We ran r²SCAN on hexagonal Na6CTe in P-6m2 and found that its computed band gap E_g is 0.0 eV.
We ran PET-OMat-S (machine-learned potential) on monoclinic As3SbSeTe5 in Cm and found that its V/N is 32 Å^3/atom.
When hexagonal ordered W0.5Mo0.5SeTe in P-6m2 ((0001) in-plane biaxial strain of +1%) is calculated with rev-vdW-DF2, the CBM effective mass is 0.46 mₑ.
When tetragonal Ba2PbZr3O9 in P4/mmm is calculated with SevenNet-0 (machine-learned potential) (remark: without LO-TO splitting), the highest optical phonon frequency at Γ is 736 cm-1.
When cubic Ag in Fm-3m is calculated with DFT-LDA, the c44 is 64.58 GPa, the Poisson's ratio (Hill) is 0.370, the polycrystalline longitudinal elastic wave velocity v_l is 4.108 km s⁻¹, the transverse elastic wave velocity in the polycrystal is 1.865 km s⁻¹ and the elastic Debye temperature θ_D is 247.7 K. Experimentally, it has a C44 of 45.4 GPa (cubic, 298 K), a Poisson's ratio of 0.37 (polycrystal, 295 K), a longitudinal speed of sound of 3.6 km/s (isotropic), a transverse speed of sound of 1.61 km/s (isotropic) and a Debye temperature of 215 K (fcc, 298 K).
We ran r²SCAN on hexagonal Hf2NCl in P-6m2 (remark: doubtful: it includes the strain energy of another functional's geometry) and found that its formation enthalpy is -1.1 eV/atom.
We ran r²SCAN on tetragonal MnFe4Pt2Ni3 in P4mm and found that its net spin moment is 1.9 μ_B/atom.
When fergusonite YNbO4 in C2/c (+0.75% uniaxial strain along [001]) is calculated with HSE06@PBE, the computed smallest valence-to-conduction band gap at the same k-point is 5.776 eV. In the lab, unstrained YNbO4 (C2/c) shows a band gap of 4.1 eV (powder, absorption edge and luminescence excitation).
When hexagonal Ti3Pt3GeSi2 in P-6 is calculated with r²SCAN (remark: doubtful: it includes the strain energy of another functional's geometry), the formation enthalpy is -1.0 eV/atom.
When SnSiGe2 in R3m is calculated with r²SCAN, the V/N is 25 Å^3/atom.
When monoclinic ordered HfTa1.5Nb0.5C3 in Cm is calculated with MACE-MPA-0 (machine-learned potential), the min. optical phonon freq. at Γ (imag. as negative) is 91.05 cm-1.
We ran optB88-vdW on trigonal ordered HfW0.5Mo1.5N3 in P3m1 and found that its near-Fermi-level density of states (DOS, window half-width ≈ 0.4 eV) is 0.364 states/eV per atom.
We ran DFT-LDA on tetragonal NaAgSe in P4/nmm ((001) in-plane biaxial strain of -0.75%) and found that its strain energy is 0.614 meV/atom and its mean in-plane stress (negative in compression) is -0.570 GPa.
When monoclinic FeTaO4 in P2_1/c is calculated with GGA-PBE, the d_min(Fe–first shell) is 2.033 Å and the distance from Fe to its farthest first-shell neighbor is 2.065 Å.
We ran PET-OMAD-S (machine-learned potential) on full-Heusler TiFe2Sn ((001) in-plane biaxial strain of -0.5%) and found that its V/N is 13 Å^3/atom. In the lab, unstrained TiFe2Sn (Fm-3m) shows a volume of 14.01 Å³/atom (diffraction).
When tetragonal ordered Sc0.25In0.25Al0.5N in I-4 ([001] axis strained uniaxially by -1.2%) is calculated with GGA-PBEsol, the V/N is 12 Å^3/atom.
We ran r²SCAN on monoclinic Ca2Mn2SiO7 in P2_1 and found that its net spin moment is 0.0 μ_B/atom.
When tetragonal ordered Sn0.5Si0.5Se2 in I-4 is calculated with RPBE (remark: doubtful: it includes the strain energy of another functional's geometry), the formation enthalpy is -0.3 eV/atom.
When delta-TiCu in P4/mmm (+3.6% uniaxial strain along [100]) is calculated with GGA-PBEsol, the min. optical phonon freq. at Γ (imag. as negative) is 202.2 cm-1.
We ran PBE0@PBE on wurtzite LiF in P6_3mc ((11-20) in-plane biaxial strain of +1%) and found that its computed band gap E_g is 10.6 eV. In experiments on unstrained LiF (Fm-3m), the band gap is 13.7 eV (single crystal, optical absorption).
We ran HSE06@PBE on a sheet of GaSe (on the lattice of GaTe) and found that its computed band gap E_g is 1.6 eV.
When TaW7 in C2/m (-0.75% biaxial strain in the (001) plane) is calculated with GGA-PBEsol, the a-axis lattice constant is 10.43 Å, the b lattice parameter is 8.889 Å, the lattice parameter c is 2.762 Å, the mass density is 19.33 g cm⁻³, the average distance from each atom to its closest neighbor is 2.707 Å and the d_min(W–first shell) is 2.700 Å.
We ran GGA-PBE on Be in Fm-3m and found that its V/N is 8 Å^3/atom. In the lab, Be (P63/mmc) shows a volume of 8.11 Å³/atom (diffraction).
When rutile SnO2 in P42/mnm (+1.5% uniaxial strain along [001]) is calculated with SevenNet-0 (machine-learned potential), the V/N is 13 Å^3/atom. As measured, unstrained SnO2 (P42/mnm) has a volume of 11.91 Å³/atom (diffraction).
When monoclinic TaNbS5 in P2_1/m is calculated with r²SCAN+rVV10 (remark: doubtful: it includes the strain energy of another functional's geometry), the formation enthalpy is -0.9 eV/atom.
When B1 LiCl (+2% equibiaxial strain in (001), other strain components zero) is calculated with r²SCAN (remark: doubtful; without LO-TO splitting), the highest optical phonon frequency at Γ is 209 cm-1. In the lab, LiCl (Fm-3m) shows a highest zone-centre phonon of 201 cm⁻¹ (film, far-infrared transmission).
When SnSi3Ge4 in Amm2 (+2.4% biaxial strain in the (001) plane) is calculated with r²SCAN, the a-axis lattice constant is 4.115 Å, the b lattice parameter is 8.243 Å, the lattice parameter c is 11.18 Å, the mass density is 4.323 g cm⁻³, the average distance from each atom to its closest neighbor is 2.449 Å and the d_min(Ge–first shell) is 2.403 Å.
We ran SevenNet-0 (machine-learned potential) on rhombohedral ordered Ta0.8Nb0.2C in R-3m and found that its c44 is 176.4 GPa, its Poisson's ratio (Hill) is 0.317, its polycrystalline longitudinal elastic wave velocity v_l is 6.110 km s⁻¹, its transverse elastic wave velocity in the polycrystal is 3.164 km s⁻¹ and its elastic Debye temperature θ_D is 469.9 K.
When hexagonal In2ScAlO6 in P-6m2 is calculated with r²SCAN, the c33 is 293.3 GPa, the c44 is 88.02 GPa, the Poisson's ratio (Hill) is 0.321, the polycrystalline longitudinal elastic wave velocity v_l is 7.188 km s⁻¹, the transverse elastic wave velocity in the polycrystal is 3.691 km s⁻¹ and the elastic Debye temperature θ_D is 539.6 K.
We ran GGA-PBEsol on orthorhombic Pb2ZrNbO6 in Pmm2 and found that its near-Fermi-level density of states (DOS, window half-width ≈ 0.2 eV) is 0.293 states/eV per atom.
When cubic CoAl3 in Pm-3m ([111] axis strained uniaxially by -1.2%) is calculated with GGA-PBEsol, the a-axis lattice constant is 3.756 Å, the mass density is 4.383 g cm⁻³, the average distance from each atom to its closest neighbor is 2.643 Å, the d_min(Co–first shell) is 2.643 Å, the distance from Co to its farthest first-shell neighbor is 2.670 Å and the strain averaged over the two transverse directions is 0.338 %.
When GaB3P4 in P-43m is calculated with PET-OMat-S (machine-learned potential), the formation enthalpy is -0.2 eV/atom.